Simulation summary

A sheet of CdI2 [P-3m1] (1 layer) was studied in HSE03, where its ionization energy equals 6.89 eV.
Within PBEsol, the As$_{\mathrm{O}}$ defect (next to 1 Fe) in orthorhombic Sr$_4$FeSbO$_8$ [Cmmm] (sublattice concentration 1/16) (remark: not the ground state) is found to have a net spin moment of the cell of 9 μB and a largest spin moment on one atom of 3.744 μB.
tetragonal Cu$_2$CrS$_4$ [I$\bar{4}$2m] was studied in r2SCAN-L (remark: doubtful: it includes the strain energy of another functional's geometry), where its formation energy equals -0.46 eV/atom.
Within MACE-MPA-0 (machine-learned potential), the Ge$_{\mathrm{As}}$ defect (6-fold site) in orthorhombic Zn$_4$As$_2$Se [Cmcm] (sublattice concentration 1/8) is found to have a substitution energy of 0.94 eV.
Within r²SCAN, tetragonal LaMnSiN [P4/nmm] is found to have a lattice constant a of 3.835 Å and a lattice constant c of 8.676 Å.
The neutral Ti$_{\mathrm{Hf}}$ defect in hexagonal HfTi$_3$C$_2$ [P6$_3$/mmc] (48 atoms per supercell) was studied in PBEsol, where its density of states within about 0.4 eV of the Fermi level equals 0.633 states/eV per atom.
Within MS0, orthorhombic Rb$_3$TaS$_2$Se$_2$ [Fmm2] is found to have a mean electron effective mass of 1.08 m_e.
the tetragonal SrMnNiAs$_2$ (100) surface [I$\bar{4}$m2] (6.0 Å thick layer) was studied in r²SCAN, where its net magnetic moment equals 0.55 μB/atom.
Within PBEsol, the tetragonal Ir$_3$Ni (100) surface [I4/mmm] (9.4 Å thick layer) is found to have a surface energy of 3.17 J/m2.
Within HSE06, tetragonal UOS (uranium oxysulfide) [P4/nmm] is found to have a largest spin moment on one atom of 1.699 μB. Experiment gives UOS (P4/nmm) an ordered moment of 1.9 μB (for U, 4.2 K, neutron diffraction at liquid-helium temperature).
Within BEEF-vdW, Ca substituting for La in fergusonite LaNbO4 [C2/c] (1 in 4) (remark: doubtful: the moment doesn't fit the electron count, so bands are partly filled on this k-mesh) is found to have a net spin moment of the cell of 0.895 μB and a largest spin moment on one atom of 0.088 μB.
Within r²SCAN, the neutral Pt$_{\mathrm{Co}}$ defect in rhombohedral Sc$_2$Co$_3$Pt [R$\bar{3}$m] (24 atoms per supercell) is found to have a density of states within about 0.4 eV of the Fermi level of 0.596 states/eV per atom, a spin polarisation near the Fermi level of -29.94 %, a net spin moment of the cell of 12.8 μB and a largest spin moment on one atom of 1.663 μB.
The (11$\bar{2}$0) surface of rhombohedral MgCN$_2$ (magnesium cyanamide) [R$\bar{3}$m] (9.8 Å thick layer) was studied in HSE06, where its ionization energy equals 6.20 eV.
the hexagonal Hf$_6$NiSe$_2$ (10$\bar{1}$0) surface [P$\bar{6}$2m] (19.0 Å thick layer) was studied in r²SCAN, where its density of states within about 0.2 eV of the Fermi level equals 0.701 states/eV per atom.
the tetragonal Sr$_2$As (100) surface [I4/mmm] (7.1 Å thick layer) was studied in PBEsol+D3(BJ), where its work function equals 2.59 eV.
The neutral V$_{\mathrm{Ta}}$ defect in tetragonal Ta$_2$TiO$_6$ [P4$_2$/mnm] (36-atom supercell, referenced to the pure elements) was studied in HSE06 (remark: doubtful: it includes the strain energy of another functional's geometry), where its formation energy equals 0.63 eV.
Within BLYP, the neutral Br$_{\mathrm{Tl}}$ defect in tetragonal Tl$_2$PdBr$_4$ [P4/mmm] (28-atom supercell, referenced to the pure elements) (remark: doubtful: it includes the strain energy of another functional's geometry) is found to have a formation energy of 3.14 eV.
the tetragonal Sc$_3$Ni$_2$Ga (110) surface [P4/mmm] (11.2 Å thick layer) was studied in PBEsol, where its density of states within about 0.2 eV of the Fermi level equals 0.767 states/eV per atom.
The neutral H$_{\mathrm{i}}$ defect in L10 TaIr (32 atoms per supercell) was studied in vdW-DF-cx, where its density of states within about 0.4 eV of the Fermi level equals 0.710 states/eV per atom.
Within HSE06, ScMo2In4 [I4/mmm] is found to have a volume of 19.9 Å³/atom.
The Co$_{\mathrm{Mn}}$ defect in tetragonal MnPtPd$_2$ [P4/mmm] (sublattice concentration 1/8) was studied in PBEsol, where its substitution energy equals 0.99 eV.
The neutral Pd$_{\mathrm{Cu}}$ defect in tetragonal NbPd$_6$Cu [P4/mmm] (32 atoms per supercell) was studied in N12, where its density of states within about 0.4 eV of the Fermi level equals 0.793 states/eV per atom.
Within HSE12, the (100) surface of stannite Cu2HgGeS4 [I-42m] (5.5 Å film) is found to have an electron affinity of 4.53 eV.
Within HSE06, the S$_{\mathrm{Se}}$ defect (site 1 of 3) in hexagonal La$_3$AgSiSe$_7$ [P6$_3$] (sublattice concentration 1/28) is found to have a theoretical widest gap near the Fermi level of 2.507 eV and a theoretical gap between filled and empty levels of 2.507 eV.